Computed values

Crystal  Space group  Case  Theory  Remark  Result  measured
rutile titania  -  -  PW91  -  computed Eg 1.88 eV  band gap 3.05 eV (rutile, 298 K)
InSe (indium(II) selenide)  -  nanosheet, +2% uniaxial strain along a shortest lattice vector  PBEsol  -  direction-averaged hole mass mh (harmonic mean) 0.660 mₑ; energy difference ΔE with respect to the unstrained lattice 1.560 meV atom⁻¹; uniaxial stress (tension positive) 0.573 N/m  -
LuSbO3  R-3, rhombohedral  -  r2SCAN  -  direction-averaged hole mass mh (harmonic mean) 3.158 mₑ  -
fluorite-type cobalt disilicide  -  -1.5% biaxial strain in the (001) plane  SevenNet-0 (machine-learned potential)  -  energy difference ΔE with respect to the unstrained lattice 0.476 meV atom⁻¹; mean in-plane stress (negative in compression) -0.480 GPa  -
MgZnSi2O6  R3  -  PBE  doubtful: it includes the strain energy of another functional's geometry  formation energy -2.36 eV/atom  -
K2TiMoO6  P4/mmm, tetragonal  at 20 GPa  r2SCAN  -  mean density of states in a window of roughly ±0.2 eV centred on EF 0.087 states/eV per atom  -
ordered AlP0.5As0.5  R3m, rhombohedral  +2.4% biaxial strain in the (0001) plane  PBE  -  softest optical mode frequency at q = 0 (negative if unstable) 94.27 1/cm  -
wurtzite cuprous chloride  P6_3mc, hexagonal  -1.6% uniaxial strain along [1-100]  r2SCAN+D3(BJ)  -  average volume per atom 18.8 Å^3/atom  unstrained CuCl (P63mc): volume 21.25 Å³/atom (diffraction)
NiSe  Fm-3m  -  PBEsol  -  mass density 7.756 g/cm^3; mean nearest-neighbour distance 2.452 Å; a-axis length 4.903 Å; mean bond length between the Ni site and its 6 nearest neighbours 2.452 Å  NiSe (phase not stated): density 7.2 g/cm³ (300 K)
ordered Ge0.25Si0.75C  P3m1, trigonal  -1% biaxial strain in the (0001) plane  r2SCAN  -  energy difference ΔE with respect to the unstrained lattice 4.173 meV atom⁻¹; mean in-plane stress (negative in compression) -6.227 GPa  -
HfWSi4  F222, orthorhombic  -  PBE  -  mass density 8.795 g/cm^3; mean nearest-neighbour distance 2.550 Å; a-axis length 4.822 Å; unit-cell edge length b 8.586 Å; c lattice constant 8.658 Å; mean bond length between the Hf site and its 14 nearest neighbours 2.896 Å  -
wurtzite CdSe  P63mc  +0.75% biaxial strain in the (0001) plane  SevenNet-0+D3(BJ) (machine-learned potential)  -  average volume per atom 29.0 Å^3/atom  unstrained CdSe (P63mc): volume 28.05 Å³/atom (diffraction)
HfTaC2  P2/m  -  vdW-DF  -  average volume per atom 12.1 Å^3/atom  -
CsKSe  F-43m, cubic  -  PBEsol  -  ε(0) 6.9  -
Ni2Cu3Ag3  P-6m2, hexagonal  -  PBE  -  computed Eg 0.00 eV  -
Ba3BPO7  P6_3mc, hexagonal  -  PBE  -  average volume per atom 16.7 Å^3/atom  -